DFT results

PBE+D3(BJ) run on Cu2WS2Se2 (No. 42), pressure: 4 GPa finished: cell length a = 7.526 Å, unit-cell edge length b = 7.668 Å, length of lattice vector c = 9.501 Å, theoretical density = 6.457 g/cc, mean nearest-neighbour (NN) spacing = 2.286 Å, shortest Se–neighbor distance in the first coordination shell = 2.366 Å
PBE run on ordered Hg0.25Zn0.75S (No. 156) finished: cell length a = 3.929 Å, length of lattice vector c = 13.02 Å, theoretical density = 5.011 g/cc, mean nearest-neighbour (NN) spacing = 2.381 Å, shortest S–neighbor distance in the first coordination shell = 2.347 Å, first-shell S bond distance (max.) = 2.546 Å
PBEsol run on ordered In0.5Ga0.25Al0.25N (No. 156), biaxially strained by -1% in the (0001) plane finished: cell length a = 3.301 Å, length of lattice vector c = 11.00 Å, theoretical density = 6.117 g/cc, mean nearest-neighbour (NN) spacing = 1.988 Å, shortest In–neighbor distance in the first coordination shell = 2.091 Å, first-shell In bond distance (max.) = 2.170 Å
r2SCAN run on zinc-blende HgSe, biaxially strained by +1.2% in the (111) plane finished: cell length a = 6.211 Å, theoretical density = 7.754 g/cc, mean nearest-neighbour (NN) spacing = 2.686 Å, shortest Hg–neighbor distance in the first coordination shell = 2.686 Å, first-shell Hg bond distance (max.) = 2.691 Å, perpendicular strain ε_⊥ along the (111) normal = -1.104 % [measured: unstrained HgSe (sphalerite, F-43m): density = 8.25 g/cm³; unstrained HgSe (zincblende, F-43m): a = 6.084 Å (298 K)]
PBE+D3(BJ) run on BiSb3Se3Te3 (R3m) finished: cell length a = 4.177 Å, length of lattice vector c = 57.92 Å, theoretical density = 6.796 g/cc, mean nearest-neighbour (NN) spacing = 2.945 Å
PBEsol run on MgHgSeTe (R3m) finished: cell length a = 4.437 Å, length of lattice vector c = 21.45 Å, theoretical density = 5.879 g/cc, mean nearest-neighbour (NN) spacing = 2.677 Å, shortest Mg–neighbor distance in the first coordination shell = 2.630 Å, first-shell Mg bond distance (max.) = 2.813 Å
PBE run on RuCo4Si10 (No. 12) finished: cell length a = 12.23 Å, unit-cell edge length b = 3.810 Å, length of lattice vector c = 9.216 Å, theoretical density = 5.182 g/cc, mean nearest-neighbour (NN) spacing = 2.306 Å, conventional unit-cell parameter β = 112.9 deg
PBE+D3(BJ) run on TaPtSe4 (P2/m), at 3 GPa finished: cell length a = 5.525 Å, unit-cell edge length b = 3.590 Å, length of lattice vector c = 6.184 Å, theoretical density = 9.368 g/cc, mean nearest-neighbour (NN) spacing = 2.546 Å, shortest Ta–neighbor distance in the first coordination shell = 2.549 Å
r2SCAN run on Sn2Si5Ge7 (No. 44), 29% unlike-species pairs, Imm2 ordering finished: cell length a = 4.034 Å, unit-cell edge length b = 28.34 Å, length of lattice vector c = 5.688 Å, theoretical density = 4.527 g/cc, mean nearest-neighbour (NN) spacing = 2.426 Å
PBEsol run on KLaTiNbO6 (No. 216), pressure: 2.5 GPa finished: cell length a = 7.859 Å, theoretical density = 5.675 g/cc, mean nearest-neighbour (NN) spacing = 2.119 Å, Ti-site bond length averaged over the 6 nearest neighbours = 1.950 Å
r2SCAN run on Pt2Al3 (No. 164), pressure: 15 GPa finished: cell length a = 4.101 Å, length of lattice vector c = 5.074 Å, theoretical density = 10.59 g/cc, mean nearest-neighbour (NN) spacing = 2.449 Å, shortest Al–neighbor distance in the first coordination shell = 2.433 Å, first-shell Al bond distance (max.) = 2.973 Å [measured: Pt2Al3 (hexagonal, P-3m1) at ambient pressure: a = 4.209 Å; Pt2Al3 (phase not stated) at ambient pressure: density = 9.862 g/cm³ (phase stable below 1794 K, X-ray)]
PBEsol run on TiNbAlC (No. 164) finished: cell length a = 3.063 Å, length of lattice vector c = 13.77 Å, theoretical density = 5.335 g/cc, mean nearest-neighbour (NN) spacing = 2.313 Å, shortest Ti–neighbor distance in the first coordination shell = 2.101 Å, first-shell Ti bond distance (max.) = 2.101 Å
PBE+D3(BJ) run on In2SbAsSeTe5 (No. 6) finished: cell length a = 7.187 Å, unit-cell edge length b = 4.166 Å, length of lattice vector c = 9.883 Å, theoretical density = 6.620 g/cc, mean nearest-neighbour (NN) spacing = 2.890 Å, conventional unit-cell parameter β = 104.2 deg
PBEsol run on TiGe2O6 (C2), -3% uniaxial strain along [001] finished: cell length a = 9.620 Å, unit-cell edge length b = 5.001 Å, length of lattice vector c = 5.606 Å, theoretical density = 3.561 g/cc, mean nearest-neighbour (NN) spacing = 1.753 Å, shortest Ge–neighbor distance in the first coordination shell = 1.739 Å
rVV10 run on Au2Bi2PNCl2 (No. 160), pressure: 4.5 GPa finished: cell length a = 3.882 Å, length of lattice vector c = 41.94 Å, theoretical density = 8.444 g/cc, mean nearest-neighbour (NN) spacing = 2.494 Å, shortest Au–neighbor distance in the first coordination shell = 2.245 Å, first-shell Au bond distance (max.) = 2.443 Å
r2SCAN run on InS (No. 140) finished: cell length a = 7.877 Å, length of lattice vector c = 6.609 Å, theoretical density = 4.758 g/cc, mean nearest-neighbour (NN) spacing = 2.697 Å, shortest S–neighbor distance in the first coordination shell = 2.494 Å, first-shell S bond distance (max.) = 2.494 Å [measured: InS (orthorhombic, Pnnm): density = 5.2 g/cm³ (298 K)]
PBEsol run on Sr2PbSnO6 (No. 123) finished: cell length a = 4.147 Å, length of lattice vector c = 8.307 Å, theoretical density = 6.942 g/cc, mean nearest-neighbour (NN) spacing = 2.218 Å
rev-vdW-DF2 run on α-GeS, biaxially strained by +1% in the (100) plane finished: cell length a = 10.52 Å, unit-cell edge length b = 3.722 Å, length of lattice vector c = 4.320 Å, theoretical density = 4.110 g/cc, mean nearest-neighbour (NN) spacing = 2.458 Å, shortest Ge–neighbor distance in the first coordination shell = 2.458 Å [measured: GeS (Pnma): a = 10.47, b = 3.64, c = 4.3 Å (295 K, on the paper's own axes); unstrained GeS (orthorhombic, Pnma): density = 4.24 g/cm³]
rev-vdW-DF2 run on ordered W0.25Mo0.75Te2 (No. 187), biaxially strained by +2.4% in the (0001) plane finished: cell length a = 3.619 Å, length of lattice vector c = 27.80 Å, theoretical density = 7.859 g/cc, mean nearest-neighbour (NN) spacing = 2.749 Å, shortest W–neighbor distance in the first coordination shell = 2.752 Å, first-shell W bond distance (max.) = 2.752 Å
PBE+D3(BJ) run on ordered NbWSe3.5Te0.5 (No. 8), biaxially strained by -1.5% in the (100) plane finished: cell length a = 26.20 Å, unit-cell edge length b = 3.331 Å, length of lattice vector c = 5.766 Å, theoretical density = 8.345 g/cc, mean nearest-neighbour (NN) spacing = 2.557 Å, shortest Te–neighbor distance in the first coordination shell = 2.719 Å
PBEsol run on ordered W0.5Mo0.5O3 (No. 129) finished: cell length a = 5.287 Å, length of lattice vector c = 7.977 Å, theoretical density = 5.596 g/cc, mean nearest-neighbour (NN) spacing = 1.810 Å
PBE run on La4InSnSi4 (No. 83), pressure: 1.5 GPa finished: cell length a = 7.491 Å, length of lattice vector c = 4.442 Å, theoretical density = 6.005 g/cc, mean nearest-neighbour (NN) spacing = 2.803 Å, shortest Sn–neighbor distance in the first coordination shell = 3.045 Å, first-shell Sn bond distance (max.) = 3.045 Å
PBE run on GeSi9 (R3m), -1.5% biaxial strain in the (0001) plane finished: cell length a = 3.828 Å, length of lattice vector c = 47.84 Å, theoretical density = 2.670 g/cc, mean nearest-neighbour (NN) spacing = 2.354 Å, shortest Ge–neighbor distance in the first coordination shell = 2.371 Å, first-shell Ge bond distance (max.) = 2.419 Å
PBE run on InGaAl4N6 (No. 156) finished: cell length a = 3.209 Å, length of lattice vector c = 15.70 Å, theoretical density = 4.467 g/cc, mean nearest-neighbour (NN) spacing = 1.926 Å